DFT results

According to r2SCAN meta-GGA, RbZn4As3 (#123) has a heat of formation of -0.4 eV/atom. At the HSE06 hybrid DFT level, RbCoCl3 (#221) shows a heat of formation of -1.6 eV/atom. In experiments on Ag3AsO4 (P-43n), the formation enthalpy is -634 kJ/mol (powder, 298 K, tabulated standard enthalpy). At the r2SCAN meta-GGA level, Ag3AsO4 (#218) shows a heat of formation of -0.7 eV/atom. According to r2SCAN meta-GGA, Hg2ReO4(OH) (#2) has a heat of formation of -1.2 eV/atom. According to r2SCAN meta-GGA, Y2Co9Ni6Cu2 (#12) has a heat of formation of -0.1 eV/atom. At the r²SCAN+U level, Co2As2O7 (#12) shows a heat of formation of -1.2 eV/atom. At the r²SCAN+rVV10 level, Rb2AgGdCl6 (#225) shows a heat of formation of -2.1 eV/atom. According to r2SCAN meta-GGA, Sc5B10C4 (#10) has a heat of formation of -0.7 eV/atom. According to DFT (PBE), KScSi2O6 (#15) has a heat of formation of -2.9 eV/atom. According to r²SCAN+rVV10, KLaTi2O6 (#121) has a heat of formation of -3.4 eV/atom. According to r2SCAN meta-GGA, ThAuSi (P63/mmc) has a heat of formation of -0.8 eV/atom. As measured, MnS (amorphous) has a formation enthalpy of -51.1 kcal/mol (298 K, precipitated). At the r²SCAN+rVV10 level, MnS (#194) shows a heat of formation of -1.1 eV/atom. At the r²SCAN+D4 level, (H3O)HS2O3Cl4 (P21) shows a heat of formation of -0.8 eV/atom. At the r2SCAN meta-GGA level, ordered Ga1.5Al0.5O3 (#8) shows a heat of formation of -2.4 eV/atom. According to r2SCAN meta-GGA, ordered Zr0.25Ti0.75Sb (#164) has a heat of formation of -0.6 eV/atom. According to r2SCAN meta-GGA, Cr3B (Pm-3n) has a heat of formation of 0.1 eV/atom. At the r2SCAN meta-GGA level, Rb2PtC2 (#164) shows a heat of formation of -0.2 eV/atom. At the HSEsol level, Cs2SiP2 (#72) shows a heat of formation of -0.6 eV/atom. According to DFT (PBE), TlBi2Cl7 (Cmcm) has a heat of formation of -1.0 eV/atom. At the r²SCAN+U level, Cr3F7 (#12) shows a heat of formation of -2.8 eV/atom. At the r2SCAN meta-GGA level, MnFeSn4 (#97) shows a heat of formation of 0.1 eV/atom. At the r2SCAN meta-GGA level, PbFe3Te3 (P21/m) shows a heat of formation of -0.1 eV/atom. As measured, Na2S3 (phase not stated) has a formation enthalpy of -103.4 kcal/mol (298 K). According to r²SCAN+rVV10, Na2S3 (#36) has a heat of formation of -0.8 eV/atom. According to r2SCAN meta-GGA, FeIrAs4 (P2/m) has a heat of formation of -0.3 eV/atom. According to DFT (PBE), NpPd3Si2 (#74) has a heat of formation of -0.5 eV/atom. At the r²SCAN+rVV10 level, CsMgP (#129) shows a heat of formation of -0.8 eV/atom. According to r²SCAN+U, Y3CrO6 (R3) has a heat of formation of -3.5 eV/atom. According to r²SCAN+U, RbMnF3 (P63/mmc) has a heat of formation of -2.9 eV/atom. At the r2SCAN meta-GGA level, PrZnGa (#187) shows a heat of formation of -0.6 eV/atom. According to r2SCAN meta-GGA, Be2Al (#194) has a heat of formation of 0.1 eV/atom. According to r2SCAN meta-GGA, BaLuO2Cl (#63) has a heat of formation of -3.3 eV/atom. According to r2SCAN meta-GGA, MoNiAs (#189) has a heat of formation of -0.2 eV/atom.